Formula & Symmetry & System & Functional & Remark & Result & measured \\
\hline
Nb3Ta2TiN6 & P3m1 & (0001) biaxial strain, ε = +1.6% & DFT-LDA & - & density of states within about 0.4 eV of the Fermi level 0.325 states/eV per atom & - \\
WTa6Si7 & C2/m & - & SCAN & - & density of states within about 0.4 eV of the Fermi level 0.338 states/eV per atom & - \\
Mo3TaS5Te3 & Pm & under uniaxial strain of +2.4% in the [100] direction, other dimensions fixed & PBE+D3(BJ) & - & density of states within about 0.4 eV of the Fermi level 0.303 states/eV per atom; energy relative to the unstrained cell 5.310 meV/atom; uniaxial stress, positive in tension 3.690 GPa & - \\
V2W2SeTe7 & Pm & - & DFT-LDA & - & density of states within about 0.4 eV of the Fermi level 0.472 states/eV per atom & - \\
Al2RuLa3O9 & P4/mmm & - & DFT (PBEsol) & - & density of states within about 0.4 eV of the Fermi level 0.190 states/eV per atom; spin polarisation near the Fermi level -6.65 %; largest spin moment on one atom 0.188 μB & - \\
TiV2NbO8 & Cmmm & -1.5% uniaxial strain along [100] & DFT (PBEsol) & - & density of states within about 0.4 eV of the Fermi level 0.456 states/eV per atom; spin polarisation near the Fermi level 92.00 %; largest spin moment on one atom 1.319 μB & - \\
Nb3HfO8 & Immm & - & DFT (r2SCAN) & - & density of states within about 0.4 eV of the Fermi level 0.425 states/eV per atom & - \\
W5HfN6 & C2/m & - & MS2 & - & density of states within about 0.4 eV of the Fermi level 0.405 states/eV per atom & - \\
Al6Co2RhRu3 & Cmmm & (001) biaxial strain, ε = -0.8% & DFT (PBEsol) & - & density of states within about 0.4 eV of the Fermi level 0.625 states/eV per atom; energy relative to the unstrained cell 2.002 meV/atom; mean in-plane stress, positive in tension -3.119 GPa & - \\
cubic spinel Rh2CuO4 & - & at p = 9 GPa & PW91+U & doubtful: the average over energy may be far from the value at the Fermi level itself, and can even change the other way & density of states within about 0.4 eV of the Fermi level 0.628 states/eV per atom; spin polarisation near the Fermi level -29.37 % & - \\
MoNbO4 & C2/m & (010) biaxial strain, ε = -1.2% & DFT (r2SCAN) & - & density of states within about 0.4 eV of the Fermi level 0.258 states/eV per atom; energy relative to the unstrained cell 5.071 meV/atom; mean in-plane stress, positive in tension -5.678 GPa & - \\
SrMgPt6O8 & Pm-3 & on the lattice of CaMgPt6O8 & TPSS & doubtful & density of states within about 0.4 eV of the Fermi level 0.217 states/eV per atom & - \\
Mo5B6 & Cmmm & (001) biaxial strain, ε = +3% & PW91 & doubtful: the average over energy may be far from the value at the Fermi level itself, and can even change the other way & density of states within about 0.4 eV of the Fermi level 0.421 states/eV per atom & - \\
Pt2S2SeTe & P3m1 & - & r2SCAN+rVV10 & doubtful & density of states within about 0.4 eV of the Fermi level 0.549 states/eV per atom & - \\
AgO & R3m & - & DFT (PBEsol) & - & density of states within about 0.4 eV of the Fermi level 1.045 states/eV per atom & - \\
FePO4-II & - & ferromagnetically ordered & DFT (PBEsol) & - & density of states within about 0.4 eV of the Fermi level 0.217 states/eV per atom; spin polarisation near the Fermi level -26.47 %; largest spin moment on one atom 3.690 μB & FePO4 (Pnma): ordered moment = 4.15 μB (for Fe, at 2 K, by neutron diffraction, on a powder) \\
Co6MgSi6 & P6/mmm & cell parameters taken from MgCo6Ge6 & SCAN & - & density of states within about 0.4 eV of the Fermi level 0.461 states/eV per atom & - \\
WTaSSe3 & Pm & - & TPSS & - & density of states within about 0.4 eV of the Fermi level 0.326 states/eV per atom & - \\
Ti2TaMoSe8 & Pmm2 & -2.4% biaxial strain in the (010) plane & r2SCAN+rVV10 & - & density of states within about 0.4 eV of the Fermi level 0.431 states/eV per atom & - \\
Sn3Cu5Ni4 & P3m1 & - & LAK & - & density of states within about 0.4 eV of the Fermi level 0.438 states/eV per atom & - \\
NiCo2VSi2 & P21/m & +1% [001] uniaxial strain & revPBE & - & density of states within about 0.4 eV of the Fermi level 0.868 states/eV per atom & - \\
Pt2NiAg2Cu7 & Pmm2 & - & r2SCAN+rVV10 & - & density of states within about 0.4 eV of the Fermi level 0.445 states/eV per atom & - \\
Ni5Te8 & P-3m1 & -0.8% biaxial strain in the (11-20) plane & DFT (PBE) & - & density of states within about 0.4 eV of the Fermi level 0.601 states/eV per atom; energy relative to the unstrained cell 1.021 meV/atom; mean in-plane stress, positive in tension -0.874 GPa & - \\
Mo2WN3 & P-6m2 & - & DFT (PBEsol) & - & density of states within about 0.4 eV of the Fermi level 0.459 states/eV per atom & - \\